crystal  space group  system  functional  average volume per atom [Å³ per atom]  lab value
TaZrCSi  R3m  -  MACE-MPA-0 (machine-learned potential)  15.0  -
Sn  P6_3/mmc  -  GFN1-xTB (tight binding)  34.5  Sn (I41/amd): volume 27.05 Å³/atom (diffraction)
FeY2CaO6  R-3  -  PBEsol  12.1  -
AlB2  P6/mmm  -1.5% biaxial strain in the (0001) plane  r2SCAN  8.2  -
HfWO5  Pmn21  -1.5% uniaxial strain along [001]  r2SCAN  14.1  -
Ga4Tl4SSe7  Pm  +3% biaxial strain in the (001) plane  vdW-DF-C09  28.4  -
SnGeSi2O8  Immm  -  PBE  9.7  -
KLuS2  R-3m  -  revPBE+D3(BJ)  24.0  volume 24.61 Å³/atom (301 K, diffraction)
InSb  P4/mmm  -  r2SCAN  28.8  InSb (F-43m): volume 33.85 Å³/atom (diffraction)
CsRbF2  P4/mmm  -  SevenNet-l3i5+D3(BJ) (machine-learned potential)  22.2  -
hcp Co  -  +1.2% biaxial strain in the (0001) plane  EAM (force field)  11.3  unstrained Co (P63/mmc): volume 11.07 Å³/atom (diffraction)
1T-TiS2  -  +1% biaxial strain in the (0001) plane  rev-vdW-DF2  18.8  unstrained TiS2 (P-3m1): volume 19.14 Å³/atom (diffraction)
TeSi3O8  C2  -  PBEsol  15.5  -
Zn4SSe2Te  Pmm2  -2% uniaxial strain along [100]  PBEsol  22.6  -
alpha-GeTe  -  -  PBE  28.2  GeTe (Fm-3m): volume 26.81 Å³/atom (diffraction)
Ga2CO  P3m1  at 7.5 GPa  PBE  12.2  -